compound; space group; case; theory; remark; result; measured
Cu1 Ga1 Ni2; I-4m2; -; r²SCAN; -; "density 9.155 g/cm³; mean distance to the nearest neighbour 2.516 Å; lattice constant a 3.591 Å; lattice constant c 7.052 Å; mean distance from the Ga site to its 12 nearest neighbours 2.524 Å"; -
BaSrPH; P63mc; -; PBEsol; -; formation energy -0.85 eV/atom; -
Mn1 O2 Se2 Sr2 Zn1; Cm; -; N12; -; volume 20.3 Å³/atom; -
strontium hafnium oxide (SrHfO3); R-3c; -; r2SCAN-L; -; volume 13.7 Å³/atom; -
S5 Te1 Zn6; Cm; -; PET-OMat-S (machine-learned potential); -; bulk modulus 62 GPa; -
Zr3CN2; P-3m1; on the lattice of Ti3CN2; HSE06; -; density of states within about 0.2 eV of the Fermi level 0.214 states/eV per atom; -
Al1 B1 In1 P3; Pmn21; -; PBEsol; -; calculated band gap 0.34 eV; -
Mg1 Na1 Sb1; P4/nmm; -; PBEsol; -; volume 27.0 Å³/atom; volume = 27.57 Å³/atom (diffraction)
In2 Se5 Sn1; P1; -; PET-MAD-S 1.6 (machine-learned potential); -; bulk modulus 17 GPa; -
β-trisilicon tetranitride; P63/m; +1.5% equibiaxial strain in (0001), other strain components zero; PBEsol; -; calculated band gap 4.26 eV; unstrained Si3N4 (amorphous): band gap = 5.0 eV (298 K)
Hf3 Rh4 Ta1; Cm; -; PET-OMat-S (machine-learned potential); -; volume 17.4 Å³/atom; -
Al1 Ca1 O6 Sr1 Ta1; F-43m; -; MACE-MPA-0 (machine-learned potential); -; bulk modulus 166 GPa; -
Cd3 Mg2 S1 Se4; R3m; +1.5% equibiaxial strain in (0001), other strain components zero; PBEsol; -; lowest optical phonon at the zone centre (negative if imaginary) 26.00 cm⁻¹; -
Cu7 Ga1; Fm-3m; -; vdW-DF3-opt1; -; "shear modulus (Hill average) 59.84 GPa; Young's modulus (Hill average) 159.7 GPa; elastic constant C11 204.3 GPa; elastic constant C12 139.5 GPa; elastic constant C44 90.13 GPa; Poisson's ratio (Hill average) 0.335"; -
Hf2 Mn1 Pd1; Fm-3m; -; HSE06; -; bulk modulus 163 GPa; -
iron monoaluminide (FeAl); Imma; -; LDA; -; "density of states within about 0.2 eV of the Fermi level 0.909 states/eV per atom; mean Fermi velocity 2.664 10⁵ m/s; spin polarisation near the Fermi level -41.93 %; largest spin moment on one atom 1.756 μB"; FeAl (Pm-3m): ordered moment = 0 μB (for Fe)
Li1 P1 Sr1; P4/nmm; -; PBEsol; -; "elastic constant C13 31.90 GPa; elastic constant C33 63.10 GPa; elastic constant C44 34.91 GPa; Poisson's ratio (Hill average) 0.214; longitudinal speed of sound in a polycrystal 5.293 km/s; transverse speed of sound in a polycrystal 3.194 km/s"; -
B1 Ga1 P2; P3m1; +3% equibiaxial strain in (0001), other strain components zero; PBEsol; -; "energy relative to the unstrained cell 21.86 meV/atom; mean in-plane stress, positive in tension 7.056 GPa"; -
Al2 In1 Sb4 Ti1; I-4; -; LDA; -; calculated band gap 0.00 eV; -
Al2 B2 Ca1 O7; R32; -; PET-MAD-S 1.6 (machine-learned potential); -; "elastic constant C44 14.26 GPa; Poisson's ratio (Hill average) 0.352; longitudinal speed of sound in a polycrystal 7.899 km/s; transverse speed of sound in a polycrystal 3.779 km/s; elastic Debye temperature 536.7 K"; -
B1 Ga1 In1 P3; P3m1; (0001) biaxial strain, ε = +0.5%; PBEsol; -; "energy relative to the unstrained cell 0.401 meV/atom; mean in-plane stress, positive in tension 0.846 GPa"; -
3R-MoS2; R3m; -; BEEF-vdW; -; calculated smallest direct gap 1.651 eV; -
IrAsTe; Pmn21; +1% biaxial strain in the (100) plane; rSCAN; -; volume 21.0 Å³/atom; -
Fe2 Ge4 Ir1 Ru1 Sr2; C222; -; LDA; -; "density of states within about 0.2 eV of the Fermi level 0.851 states/eV per atom; spin polarisation near the Fermi level -48.18 %; largest spin moment on one atom 0.907 μB"; -
IrPdGe; P-62m; -; HSE06; -; volume 14.9 Å³/atom; -
Mn6 N1; P-31m; -; r2SCAN+rVV10; -; density of states within about 0.2 eV of the Fermi level 1.033 states/eV per atom; -
chalcostibite copper antimony disulphide; -; -2.4% equibiaxial strain in (001), other strain components zero; PBEsol; -; calculated band gap 0.63 eV; CuSbS2 (Pnma): optical gap = 1.5 eV (surface oxidised to antimony oxide, optical measurements)
Ag2 Cu1 Pd6 Zn3; P-1; -; PET-MAD-S 1.6 (machine-learned potential); -; bulk modulus 131 GPa; -
Al6 Cu1 Pt2; P-3m1; -; PBEsol; without LO-TO splitting; highest zone-center phonon 301 cm-1; -
AuInSn; P42/mmc; -; LDA; without LO-TO splitting; highest zone-center phonon 161 cm-1; -
Pt2Ag3; R-3m; -; EAM (force field); without LO-TO splitting; highest zone-center phonon 179 cm-1; -
Mg1 Pb4 S1 Se4; R3m; -; r²SCAN; -; hole mass (harmonic mean over directions) 0.829 m_e; -